Computed values

Mg3HfAu4 in P4/mmm; LDA; V/N: 17.2 Å^3/atom
orthorhombic Sn3Rh5 in Cmmm, orthorhombic, (001)-plane biaxial strain: -2.4%; PET-MAD-S 1.6 (machine-learned potential); V/N: 15.6 Å^3/atom
cubic Au3ZrS4 in P-43m, cubic; PET-OMat-S (machine-learned potential); V/N: 27.1 Å^3/atom
tetragonal BiTi2Sc2Sb in I4mm, tetragonal; PBEsol; V/N: 20.9 Å^3/atom
monoclinic Co3AgNi in Cm, monoclinic; MACE-MPA-0 (machine-learned potential); V/N: 12.4 Å^3/atom
orthorhombic VMgO3 in Cmcm, orthorhombic; MACE-MPA-0 (machine-learned potential); V/N: 14.6 Å^3/atom [observed: VMgO3 (Cmmm): volume = 13.88 Å³/atom (diffraction)]
cubic Fe3ZnS4 in P-43m, cubic; MACE-MPA-0 (machine-learned potential) (remark: not the ground state); V/N: 18.1 Å^3/atom
CuZrP2 in P4/nmm; AM05; V/N: 14.6 Å^3/atom
trigonal sodium aluminum tungstate (NaAlW2O8) in P-3m1, trigonal; PBEsol; V/N: 14.1 Å^3/atom
orthorhombic Cu5Ni6Ru in Immm, orthorhombic; PBEsol; V/N: 11.0 Å^3/atom
monoclinic Cd3MgSe4 in C2/m, monoclinic, +1% uniaxial strain parallel to [100]; r2SCAN; V/N: 22.5 Å^3/atom
rhombohedral Sb8Se9 in R-3m, rhombohedral, (0001)-plane biaxial strain: -1%; r2SCAN+D3(BJ); V/N: 27.4 Å^3/atom
In2Ga5N7 in R3m; MACE-MPA-0 (machine-learned potential); V/N: 12.9 Å^3/atom
Ti4ZnRh in P4/nmm, at 8 GPa; PET-MAD-S 1.6 (machine-learned potential); V/N: 14.8 Å^3/atom
tetragonal GaRu4 in I4/m, tetragonal; PBEsol; V/N: 13.5 Å^3/atom
monoclinic Nb2Mg3O8 in C2/m, monoclinic, -2% uniaxial strain parallel to [100]; PBEsol; V/N: 11.7 Å^3/atom
orthorhombic Al4Pt2WTi in Pmm2, orthorhombic, (001)-plane biaxial strain: -2%; r2SCAN; V/N: 14.8 Å^3/atom
tetragonal antimonyl iodide (SbOI) in P4/nmm, tetragonal; r2SCAN+D3(BJ); V/N: 23.0 Å^3/atom
monoclinic C7H8N4Te in P21, monoclinic, pressure: 3 GPa; r2SCAN+D3(BJ) (remark: doubtful: the cell isn't fully relaxed); V/N: 9.0 Å^3/atom
monoclinic NbTaSc2N4O2 in Pm, monoclinic; HSE06; V/N: 12.0 Å^3/atom
Cu3AsSe3 in R3c; r2SCAN; V/N: 19.3 Å^3/atom
tetragonal vanadium digermanide (VGe2) in I4/mmm, tetragonal; r2SCAN; V/N: 14.5 Å^3/atom
orthorhombic Zr3HfO8 in C222, orthorhombic; PBEsol; V/N: 14.1 Å^3/atom
Mo10B4AsP in I422, +2% uniaxial strain along [100]; HSE06; V/N: 12.5 Å^3/atom